Simulation summary

Task: estimate the DFT-HSE06 result for LuNbO4 (lutetium niobate) (Pban, No. 50).
Answer: calculated lowest direct bandgap 5.303 eV

Task: estimate the TPSSh result for ordered Mg0.8Hg0.2O (I4/m, No. 87).
Answer: calculated lowest direct bandgap 2.934 eV

Task: estimate the TPSSh result for TiGeO4 (Cmmm, No. 65) (under 10 GPa).
Answer: calculated lowest direct bandgap 2.359 eV

Task: estimate the DFT-HSE06 result for Ga7P4Sb3 (R3m, No. 160) (cell parameters taken from Ga7P4As3).
Answer: calculated lowest direct bandgap 0.592 eV

Q: What does DFT-PBEsol give for ordered Cd0.2Zn0.8Se0.4Te0.6 (R3m, No. 160) (cell parameters taken from CdZn4S2Te3)?
A: The calculated lowest direct bandgap is 0.691 eV.

Task: estimate the DFT-HSE06 result for GeSe2O6 (P21/c, No. 14) ((100)-plane biaxial strain: +0.5%).
Answer: calculated lowest direct bandgap 5.829 eV
When unstrained GeSe2O6 (P21/c) is measured, the band gap is 5.27 eV (powder, optical diffuse reflectance).

Q: What does DFT-HSE06 give for Mg2SrF6 (P-31m, No. 162)?
A: The calculated lowest direct bandgap is 9.466 eV.

Task: estimate the HSE12 result for AlLaB2O6 (R-3, No. 148).
Answer: calculated lowest direct bandgap 7.700 eV

Q: What does r2SCANh give for CsGaGeSeS3 (P1)?
A: The calculated lowest direct bandgap is 2.606 eV.

Q: What does DFT-HSE06 give for Rb2GeF2Cl4 (I4/mmm, No. 139)?
A: The calculated lowest direct bandgap is 4.555 eV.

Task: estimate the MS1 result for CsCaCl3 (cesium calcium chloride) (P4/mbm, No. 127).
Answer: calculated lowest direct bandgap 6.360 eV

Task: estimate the N12 result for ordered Ga0.2Al0.8Sb (Imm2, No. 44).
Answer: calculated lowest direct bandgap 1.134 eV
In experiments on Ga0.2Al0.8Sb (alloy, F-43m), the band gap is 1.49 eV (300 K, cast ingot, p-type 8.6e17 to 2.8e18 cm-3, optical).

Task: estimate the evGW@r2SCAN result for ScNbO4 (scandium niobate) (Pnc2, No. 30).
Answer: calculated lowest direct bandgap 5.874 eV
Experiment gives ScNbO4 (P2/c) an optical gap of 4.8 eV (from a fit with excitons, not a Tauc plot, at room temperature, by diffuse reflectance, on a powder).

Task: estimate the r2SCANh result for Zn2MgO3 (P3m1, No. 156) ((0001)-plane biaxial strain: +3%).
Answer: calculated lowest direct bandgap 2.571 eV
Experiment gives Zn2MgO3 (alloy, P63mc) a band gap of 3.99 eV (film, optical transmission).

Task: estimate the DD-PBE0 result for RuInNaH6 (P312, No. 149).
Answer: calculated lowest direct bandgap 3.841 eV

Task: estimate the SCAN0 result for ordered AlP0.75As0.25 (Amm2, No. 38) ((010)-plane biaxial strain: -1.5%).
Answer: calculated lowest direct bandgap 2.819 eV